Ba2CoB2O6 (space group R-3m), +1.2% biaxial strain in the (0001) plane by r2SCAN -> volume 13 Å³ per atom
Al7P6Sb (space group R3m) by GFN1-xTB (tight binding) -> volume 22 Å³ per atom
AgO2Y (space group P63/mmc) by r2SCAN -> volume 16 Å³ per atom
CaAuBi (space group P63/mmc) by PBEsol -> volume 26 Å³ per atom [experiment: CaAuBi (F-43m): volume 26.80 Å³/atom (diffraction)]
Ge9Si2Sn (space group P-4m2) by PBEsol -> volume 23 Å³ per atom
PRhZr (space group Pnma) by PBEsol -> volume 15 Å³ per atom
InAl3As2P2 (space group P3m1), -1.5% uniaxial strain along [11-20] by GFN1-xTB (tight binding) -> volume 23 Å³ per atom
Ni2Sc (space group Fd-3m), +2% uniaxial strain along [001] by r2SCAN -> volume 13 Å³ per atom [experiment: unstrained Ni2Sc (Fd-3m): volume 13.72 Å³/atom (diffraction)]
Pb2SnSTeSe (space group Cmcm) by PET-OMat-S (machine-learned potential) -> volume 31 Å³ per atom
CoGeIn2O6 (space group R3) by PBEsol -> volume 11 Å³ per atom
ClF5 (space group Cmc21) by rev-vdW-DF2 (remark: doubtful: two programs disagree under rev-vdW-DF2) -> volume 15 Å³ per atom
BGa2Mn2Y2 (space group C2/m), +1% biaxial strain in the (100) plane by PBEsol -> volume 16 Å³ per atom
CoIr2W (space group Amm2) by MS-B86bl -> volume 14 Å³ per atom
AsMnORh (space group Pmmn), spins parallel by LDA (remark: doubtful) -> volume 15 Å³ per atom
ordered LiAuSe0.5S0.5 (space group C2/m), +0.5% biaxial strain in the (010) plane by HSE06 -> volume 24 Å³ per atom
AlAu2Zr (space group P63/mmc), -2.4% biaxial strain in the (0001) plane by LDA -> volume 17 Å³ per atom
ordered Cd0.25Zn0.75O (space group P-4m2), -2.25% biaxial strain in the (001) plane by WC -> volume 13 Å³ per atom
NW (space group Pnma) by SG4 -> volume 10 Å³ per atom [experiment: NW (P-6m2): volume 10.23 Å³/atom (diffraction)]
AlNi7 (space group Fm-3m) by PBEsol -> volume 11 Å³ per atom
CsNaO4Os (space group I-4), +2% uniaxial strain along [001] by r2SCAN -> volume 23 Å³ per atom
ordered Hf0.25Ti0.75Si (space group Pmmm), -1% uniaxial strain along [100] by PET-MAD-S 1.6 (machine-learned potential) -> volume 15 Å³ per atom
Ba4O12Ru2TaZr (space group R-3m), -1% biaxial strain in the (0001) plane by MACE-MPA-0 (machine-learned potential) -> volume 15 Å³ per atom
Al4As3In2P3 (space group P3m1) by PET-OMAD-S+D3(BJ) (machine-learned potential) -> volume 23 Å³ per atom
AgAl2S4 (space group P-42m), +1% biaxial strain in the (001) plane by PBEsol -> volume 21 Å³ per atom
As6BiNa3Se12 (space group P-3) by PBEsol -> volume 26 Å³ per atom
HfSeCl2 (space group R3m) by PBEsol -> volume 20 Å³ per atom
Li7Nb12S24 (space group P-1) by PBEsol -> volume 17 Å³ per atom
InSSc2 (space group R-3m), +1.5% uniaxial strain along [1-100] by r2SCAN -> volume 21 Å³ per atom
Cd2CoNPt (space group P4/mmm) by TM -> volume 15 Å³ per atom
Ni2SiGe (space group Fm-3m), at 4 GPa by SCAN -> volume 11 Å³ per atom
Ag2BaGa (space group R-3m) by r2SCAN -> volume 27 Å³ per atom
As2O2S (space group P1), P1 order with 67% unlike pairs by LDA -> volume 18 Å³ per atom